First-principles data

We ran optB86b-vdW on Zr2HfO6 in #164 (P = 2 GPa) and found that its calculated VBM–CBM gap is 3.41 eV.
Experiment gives Mg0.5Zn0.5O (alloy) a band gap of 4.5 eV (film, metastable solid solution). We ran r²SCAN on ZnMgO2 in #123 and found that its calculated VBM–CBM gap is 2.31 eV.
We ran HSE06 on Bi2Os2O7 in Fd-3m (+1.5% biaxial strain in the (001) plane) and found that its calculated VBM–CBM gap is 0.00 eV.
Experimentally, unstrained SbSeI (Pnma) has a band gap of 1.66 eV. When antimony selenoiodide in #62 (+0.5% uniaxial strain parallel to [100]) is calculated with r²SCAN+D3(BJ), the calculated VBM–CBM gap is 1.59 eV.
We ran HSE06@PBE on BiAgKCsBr6 in #216 (ε_biax = +1.5% in the (110) plane) and found that its calculated VBM–CBM gap is 2.00 eV.
When HgMgH3F in #38 (P = 8 GPa) is calculated with HSEsol, the calculated VBM–CBM gap is 1.16 eV.
When GaAlN2 in Cm is calculated with LDA, the calculated VBM–CBM gap is 3.10 eV.
We ran RPBE on NiAs-type nickel antimonide (P63/mmc symmetry prior to optimization) and found that its calculated VBM–CBM gap is 0.00 eV.